{"compound": "gallium(III) sulfide", "space_group": "I-42d, no. 122", "method": "DFT (r2SCAN)", "E_form [eV/atom]": -0.79, "measured": "Ga2S3 (Cc): formation enthalpy = -516 kJ/mol (298 K, thermochemical tables)"}
{"compound": "CuAu-ordered GaAlAs2", "space_group": "P-4m2", "method": "r2SCAN+rVV10", "E_form [eV/atom]": -0.52}
{"compound": "norbergite-type Al3BO6", "method": "r2SCAN+rVV10", "E_form [eV/atom]": -3.19}
{"compound": "Ca4Al6O13", "space_group": "I-43m", "method": "HSEsol", "E_form [eV/atom]": -3.19}
{"compound": "Ca5Ta4O15", "space_group": "P-3c1, no. 165", "method": "hybrid DFT (HSE06)", "E_form [eV/atom]": -3.09}
{"compound": "NaCu15ZnBe7Si8Te32", "space_group": "P1, no. 1", "method": "r2SCANh", "E_form [eV/atom]": -0.25}
{"compound": "PoTeO4", "space_group": "P21/c, no. 14", "method": "r2SCAN+rVV10", "E_form [eV/atom]": -1.12}
{"compound": "LaCoGe3", "space_group": "I4mm, no. 107", "method": "DFT (r2SCAN)", "E_form [eV/atom]": -0.57}